{"formula": "Cu3TaSe2Te2", "sg": "Cmm2", "xc": "DFT (PBEsol)", "calculated band gap [eV]": 1.1}
{"formula": "GaAlNAs", "sg": "P3m1", "xc": "DFT (r2SCAN)", "lattice constant a [Å]": 3.577, "lattice constant c [Å]": 11.73, "density [g/cm³]": 4.743, "mean distance to the nearest neighbour [Å]": 2.074}
{"formula": "K2NiF4-type rubidium tetrachlorocadmate", "xc": "DFT (r2SCAN)", "energy of formation [eV per atom]": -1.9}
{"formula": "HfZr2Ru3", "sg": "P4/mmm", "case": "[001] axis strained uniaxially by -3%", "xc": "DFT (r2SCAN)", "density of states within about 0.2 eV of the Fermi level [states/eV per atom]": 0.262, "energy relative to the unstrained cell [meV/atom]": 17.33, "uniaxial stress, positive in tension [GPa]": -10.71}
{"formula": "Cs2ZnF5", "sg": "P4/mmm", "case": "(001) plane strained biaxially by +1%", "xc": "MS-PBEl", "volume [Å³ per atom]": 23}
{"formula": "Ti2SiC", "sg": "P4/mmm", "case": "-0.5% uniaxial strain along [100]", "xc": "SevenNet-l3i5 (machine-learned potential)", "volume [Å³ per atom]": 14}
{"formula": "Pb2CdI6", "sg": "P-31m", "case": "-2.25% biaxial strain in the (0001) plane", "xc": "HSE06+D3", "lattice constant a [Å]": 7.652, "lattice constant c [Å]": 7.295, "density [g/cm³]": 5.783, "mean distance to the nearest neighbour [Å]": 3.060, "shortest distance from Pb to its first shell of neighbours [Å]": 3.210, "longest distance from Pb to its first shell of neighbours [Å]": 3.210}
{"formula": "K4InI3Br2", "sg": "C2/m", "case": "+3% uniaxial strain along [010]", "xc": "r2SCAN+D4", "calculated band gap [eV]": 3.1}
{"formula": "magnesium selenide", "sg": "R3m", "case": "[1-100] axis strained uniaxially by -1.6%", "xc": "DFT (r2SCAN)", "mean transverse strain [%]": 0.547}
{"formula": "delafossite PdCoO2", "case": "[0001] axis strained uniaxially by +1%", "xc": "DFT (r2SCAN)", "lowest optical phonon at the zone centre (negative if imaginary) [cm⁻¹]": 160.4, "resistivity from phonons at 300 K (in the basal plane) [μΩ cm]": 3.280, "resistivity from phonons at 300 K (along c) [μΩ cm]": 907.2, "electron-phonon coupling constant λ": 0.060, "electrons' mean free path at 300 K [nm]": 48.39, "lab value": "unstrained PdCoO2 (R-3m): resistivity 1070 μΩ cm (single crystal, along c, 300 K); unstrained PdCoO2 (delafossite, R-3m): resistivity 2.6 μΩ cm (in the basal plane, 300 K, transport)"}
{"formula": "SnSb4Te7", "sg": "P-3m1", "xc": "PBE0", "remark": "doubtful", "calculated band gap [eV]": 0.9}
{"formula": "Zr4CN3", "sg": "Pm", "xc": "DFT (r2SCAN)", "density [g/cm³]": 6.251, "mean distance to the nearest neighbour [Å]": 2.131, "lattice constant a [Å]": 5.756, "lattice constant b [Å]": 3.332, "lattice constant c [Å]": 6.107, "β of the conventional cell [°]": 108.2}
{"formula": "YLuV2Se8", "sg": "I-4", "xc": "DFT (LDA)", "energy of formation [eV per atom]": -0.9}
{"formula": "zircon-type bismuth vanadate", "case": "(001) plane strained biaxially by +0.8%", "xc": "DFT (r2SCAN)", "energy relative to the unstrained cell [meV/atom]": 1.092, "mean in-plane stress, positive in tension [GPa]": 1.486}
{"formula": "CaHfNb2B8", "sg": "Immm", "xc": "hybrid DFT (HSE06)", "density of states within about 0.4 eV of the Fermi level [states/eV per atom]": 0.135}
{"formula": "Cs3Au2Br", "sg": "P4/mmm", "xc": "DFT (PBEsol)", "bulk modulus [GPa]": 15}
{"formula": "Pb7SnSe8", "sg": "P4/mmm", "xc": "r2SCAN0", "remark": "doubtful: the k-mesh, or the interpolation on it, may be too coarse", "calculated smallest direct gap [eV]": 1.157}
{"formula": "C15 ZrCr2", "xc": "DFT (r2SCAN)", "remark": "without LO-TO splitting", "top optical phonon [cm⁻¹]": 330}
{"formula": "NaBeP", "sg": "P-6m2", "xc": "hybrid DFT (HSE06)", "calculated band gap [eV]": 1.3}
{"formula": "Hg2ZnSe3", "sg": "P3m1", "case": "under 2 GPa", "xc": "DFT (PBEsol)", "remark": "without LO-TO splitting", "top optical phonon [cm⁻¹]": 224}
{"formula": "Ti3MoSi2", "sg": "Cmmm", "xc": "PET-OMAD-S (machine-learned potential)", "lowest optical phonon at the zone centre (negative if imaginary) [cm⁻¹]": 174.8}
{"formula": "LiScRhSb", "sg": "F-43m", "xc": "optB88-vdW", "energy of formation [eV per atom]": -0.8}
{"formula": "Sr4Te3", "sg": "R-3m", "case": "under 0.5 GPa", "xc": "PET-OMat-S+D3(BJ) (machine-learned potential)", "remark": "without LO-TO splitting", "top optical phonon [cm⁻¹]": 152}
{"formula": "Sr2GaNbO6", "sg": "I4/m", "xc": "DFT (r2SCAN)", "volume [Å³ per atom]": 12}